First-principles data

the (051) Al2 Mn1 surface (Immm) was studied in r2SCAN meta-GGA, where its work function φ equals 4.16 eV.
Experiment gives HgTe (F-43m) a work function of 5.9 eV. Within r2SCAN+rVV10, the (0001) mercuric telluride surface (P-3m1) is found to have a work function φ of 5.27 eV.
Within DFT (PBEsol), the (301) surface of Pd2CoIn (I4/mmm) is found to have a work function φ of 4.49 eV.
Within r2SCAN+rVV10, the (10-10) Ga1 Sb1 Sn4 surface (P6₃mc) is found to have a work function φ of 4.35 eV.
the (10-14) chromium monotelluride surface (P6₃/mmc) was studied in r2SCAN meta-GGA, where its work function φ equals 4.29 eV.
The (112) surface of WTc2O7 (I-4m2) was studied in r2SCAN meta-GGA, where its work function φ equals 5.56 eV.
Within r2SCAN meta-GGA, the (11-1) Cu3 O4 surface (P2₁/c) is found to have a work function φ of 6.26 eV.
the (112) Mo1 V1 surface (Imma) was studied in r2SCAN meta-GGA, where its work function φ equals 4.67 eV.
the (001) Fe2 Sc1 Si2 Sm1 surface (P4/nmm) was studied in r2SCAN meta-GGA, where its work function φ equals 2.54 eV.
the (101) Mn1 O8 Tc3 surface (C222) was studied in r2SCAN meta-GGA, where its work function φ equals 4.87 eV.
Within r2SCAN meta-GGA, the (001) Ge1 Pd1 Sc2 surface (P2₁/m) is found to have a work function φ of 2.75 eV.
In the lab, FeSi2 (Cmce) shows a work function of 4.7 eV (film, ultraviolet photoelectron spectroscopy). Within r2SCAN meta-GGA, the (101) α-iron disilicide surface is found to have a work function φ of 4.59 eV.
Within r2SCAN meta-GGA, the (110) Cu1 Pt1 Ta1 surface (Pnma) is found to have a work function φ of 4.29 eV.
Within r2SCAN meta-GGA, the (110) Al1 Mn2 Pd2 surface (I4/mmm) is found to have a work function φ of 4.56 eV.
Within r2SCAN meta-GGA, the (112) Co2 Pa1 surface (I4₁/amd) is found to have a work function φ of 3.94 eV.
the (10-11) Cr2 Zn1 surface (P-3m1) was studied in r2SCAN meta-GGA, where its work function φ equals 3.70 eV.
Within r2SCAN meta-GGA, the (011) Nb1 Re2 Rh5 surface (Pmmn) is found to have a work function φ of 4.81 eV.
Within r2SCAN meta-GGA, the (01-18) Be1 Fe4 Si1 V2 surface (R-3m) (spin polarisation off) is found to have a work function φ of 4.79 eV.
Within r2SCAN meta-GGA, the (170) B1 Ni1 Ta1 surface (Cmcm) (spin polarisation off) is found to have a work function φ of 4.68 eV.
the (11-20) Mn1 Ru1 Tc3 V3 surface (R3m) was studied in r2SCAN+rVV10, where its work function φ equals 4.80 eV.
The (10-1) surface of KNbSe2 (P21/m) was studied in r2SCAN+rVV10, where its work function φ equals 3.20 eV.
the (10-1) Be1 Ni2 Si1 surface (P2₁) (spin polarisation off) was studied in r2SCAN meta-GGA, where its work function φ equals 4.66 eV.
The (113) surface of Mn5FeGe2 (P-4m2) was studied in r2SCAN meta-GGA, where its work function φ equals 4.33 eV.
Within r2SCAN meta-GGA, the (001) As1 Cr1 O3 Sc1 Sr2 surface (P4/nmm) is found to have a work function φ of 2.81 eV.